Within PBE+D3(BJ), the (11-20) surface of In2NP [P3m1] (5.7 Å film) is found to have a conduction band minimum below the vacuum level of 4.55 eV. An atomically thin sheet of Bi6Se2STe6 was studied in HSE06@PBE, where its conduction band minimum below the vacuum level equals 4.29 eV. A sheet of BiSbSeTe2 [R3m] (2 layers) was studied in PBE+D3(BJ) (remark: doubtful), where its conduction band minimum below the vacuum level equals 4.21 eV. Within r2SCAN, the (11-20) surface of Sn2SiGe3 [P3m1] (4.2 Å layer with hydrogen surface passivation) is found to have a conduction band minimum below the vacuum level of 3.05 eV. The (11-20) surface of CuPt-ordered GaP0.5As0.5 (8.0 Å thick layer) was studied in PBE, where its conduction band minimum below the vacuum level equals 4.08 eV. The (001) surface of BaS2 [Cmcm] (9.0 Å thick layer) was studied in PBEsol, where its conduction band minimum below the vacuum level equals 3.08 eV. Within PBEsol, the (010) surface of MgZn2O3 [Imm2] (4.8 Å thick layer) is found to have a conduction band minimum below the vacuum level of 4.03 eV. Within PBE, the (110) surface of ZnTe [F-43m] (13.0 Å film) is found to have a conduction band minimum below the vacuum level of 3.32 eV. When ZnTe (F-43m) is measured, the electron affinity is 3.5 eV (300 K). The (11-20) surface of Ga2Al2SbAs3 [R3m] (10.4 Å thick layer) was studied in r2SCAN, where its conduction band minimum below the vacuum level equals 4.24 eV. Within HSE06, the (001) surface of α-cristobalite SiO2 [P4_32_12] (5.3 Å thick layer) is found to have a conduction band minimum below the vacuum level of 4.16 eV. In experiments on SiO2 (phase not stated), the electron affinity is 0.9 eV. The (10-10) surface of wurtzite GaSb (11.2 Å thick layer) was studied in PBE+D3(BJ), where its conduction band minimum below the vacuum level equals 3.83 eV. Experiment gives GaSb (F-43m) an electron affinity of 4.06 eV (approximate value). The (010) surface of Ta2O5 [Cmmm] (19.7 Å film) was studied in PBE+rVV10L, where its conduction band minimum below the vacuum level equals 4.67 eV. When Ta2O5 (phase not stated) is measured, the electron affinity is 3.3 eV. Within HSE06, an atomically thin sheet of GeBi2S2Te2 [R3m] (1 layer thick) (remark: doubtful: the step to a band edge, which was taken from another method's bands, may not hold here) is found to have a conduction band minimum below the vacuum level of 5.13 eV. An atomically thin sheet of HfSn3S4Se4 [Pm] (2-layer-thick film) was studied in HSE06@PBE (remark: doubtful), where its conduction band minimum below the vacuum level equals 5.36 eV. Within PBEsol, the (010) surface of ordered Sn0.5Ge0.5O2 [Cmmm] (13.1 Å thick layer) is found to have a conduction band minimum below the vacuum level of 6.50 eV. An atomically thin sheet of LiOH was studied in HSE06@PBE, where its conduction band minimum below the vacuum level equals 0.98 eV. Within r2SCAN, the (100) surface of ZrS2 [Pca21] (6.4 Å film) is found to have a conduction band minimum below the vacuum level of 3.07 eV. Within LDA, the (001) surface of triclinic RuP4 (11.6 Å thick layer) is found to have a conduction band minimum below the vacuum level of 5.03 eV. Within LDA, an atomically thin sheet of ordered In0.5Ga0.5Se [P-3m1] (1 layer thick) (remark: doubtful) is found to have a conduction band minimum below the vacuum level of 4.79 eV. Within HSE06@PBE, the (100) surface of SnSiO4 [Pmn21] (8.9 Å film) is found to have a conduction band minimum below the vacuum level of 5.54 eV. Within PBE, the (11-20) surface of ScZnAlO4 [R3m] (8.0 Å film) is found to have a conduction band minimum below the vacuum level of 2.30 eV. An atomically thin sheet of InTe [R3m] (3-layer-thick film) was studied in LAK (remark: doubtful), where its conduction band minimum below the vacuum level equals 3.81 eV. The (11-20) surface of Al2CS [R3m] (6.9 Å thick layer) was studied in PBE0@PBE, where its conduction band minimum below the vacuum level equals 3.14 eV. The (100) surface of LaCuOSe [P4/nmm] (6.1 Å thick layer) was studied in rVV10, where its conduction band minimum below the vacuum level equals 2.63 eV. Within r2SCAN, the (110) surface of rocksalt CaSe (8.3 Å thick layer) is found to have a conduction band minimum below the vacuum level of 2.17 eV. When CaSe (Fm-3m) is measured, the electron affinity is 2.32 eV (temperature dependence of conductivity and thermionic emission). The (010) surface of Al2GaAs3 [Imm2] (6.1 Å thick layer) was studied in RPBE, where its conduction band minimum below the vacuum level equals 4.59 eV. The (11-20) surface of SnC [P3m1] (3.5 Å film) was studied in PBEsol, where its conduction band minimum below the vacuum level equals 3.88 eV. Within HSE06@PBE, the (10-10) surface of Al6SbAs5 [P31m] (18.3 Å thick layer) is found to have a conduction band minimum below the vacuum level of 3.58 eV. Within PBEsol, the (110) surface of pyrite-type ZnSe2 [Pa-3] (6.6 Å thick layer) is found to have a conduction band minimum below the vacuum level of 4.30 eV. An atomically thin sheet of GeBi2Te4 [R-3m] (2-layer-thick film) was studied in rev-vdW-DF2, where its conduction band minimum below the vacuum level equals 4.42 eV. Within PBEsol, the (110) surface of rocksalt MgSe (5.8 Å thick layer) is found to have a conduction band minimum below the vacuum level of 4.42 eV. An atomically thin sheet of TiSnS4 [P2/m] (1 layer thick) was studied in r²SCAN+rVV10, where its conduction band minimum below the vacuum level equals 6.35 eV.